Simulation summary

According to r²SCAN, double perovskite Rb2KScF6 in Fm-3m, cubic has an average volume per atom of 18.4 A^3/atom. Experimentally, it has a volume of 18.34 Å³/atom (300 K, diffraction).
At the HSE06 level, KCuZrSe3 in Cmcm shows an average volume per atom of 24.6 A^3/atom.
At the r²SCAN level, B2 LuZn shows an average volume per atom of 20.9 A^3/atom. Experiment gives it a volume of 21.27 Å³/atom (diffraction).
According to r²SCAN, face-centered cubic elemental lead has an average volume per atom of 31.2 A^3/atom. In experiments on it, the volume is 30.33 Å³/atom (diffraction).
At the r²SCAN level, monoclinic Cu2MgSiTeSe3 in Cm, monoclinic shows an average volume per atom of 23.3 A^3/atom.
At the r²SCAN level, tetragonal Fe2Ni5Al in P4/mmm, tetragonal shows an average volume per atom of 11.1 A^3/atom.
According to r²SCAN, hexagonal Hf3Te4 in P63/m, hexagonal has an average volume per atom of 29.2 A^3/atom.
At the r²SCAN+rVV10 level, monoclinic Sn5S6 in C2/m, monoclinic shows an average volume per atom of 24.3 A^3/atom.
According to r²SCAN, Ti3AlC in Pm-3m has an average volume per atom of 14.5 A^3/atom.
At the rev-vdW-DF2 level, BiSbTe3 in R3m shows an average volume per atom of 33.8 A^3/atom.
According to r²SCAN+U, tetragonal Mg4VO5 in I4/mmm, tetragonal has an average volume per atom of 9.5 A^3/atom.
At the r²SCAN+rVV10 level, triclinic ordered Ba0.5Ca0.5Zr4P6O24 in P-1, triclinic shows an average volume per atom of 14.5 A^3/atom.